rhombohedral Hf2TiSe6 in R-3 | HSE06+D3(BJ) | theoretical electronic band gap: 0.44 eV
CrAu5 in Cmmm | r2SCAN+rVV10 | theoretical electronic band gap: 0.00 eV
orthorhombic Sn2CGe in Fmm2 | HSE06 hybrid DFT | theoretical electronic band gap: 0.00 eV
triclinic Rb3LuBrCl5 in P1 | HISS | theoretical electronic band gap: 6.59 eV
HfW2N in Cmmm | HSE06 hybrid DFT | theoretical electronic band gap: 0.00 eV
rhombohedral ZnIn2GeO6 in R-3, on the lattice of ZnIn2SiO6 | HSE06 hybrid DFT | theoretical electronic band gap: 3.36 eV
NbW3TiC5 in P3m1 | WC | theoretical electronic band gap: 0.00 eV
orthorhombic Al3BP3Sb in Pmm2 | GGA-PBEsol | theoretical electronic band gap: 0.00 eV
tetragonal platinum(II) sulfide, +0.75% shear strain between [001] and [100] | revM11 | theoretical electronic band gap: 6.63 eV [measured: unstrained PtS (P42/mmc): optical gap = 0.8 eV (300 K, direct)]
hexagonal Nb4N2SnS in P-6m2, on the lattice of Nb4B2SnS | HSE12+SOC | theoretical electronic band gap: 0.00 eV
tetragonal NbRu2Pt in P4/mmm | AM05 | theoretical electronic band gap: 0.00 eV
tetragonal GaAl2N3 in I-4m2, +2.4% uniaxial strain along [100], other dimensions held | DFT-LDA | theoretical electronic band gap: 3.06 eV [measured: GaAl2N3 (alloy, P63mc): band gap = 4.87 eV (film, optical transmittance and reflectance)]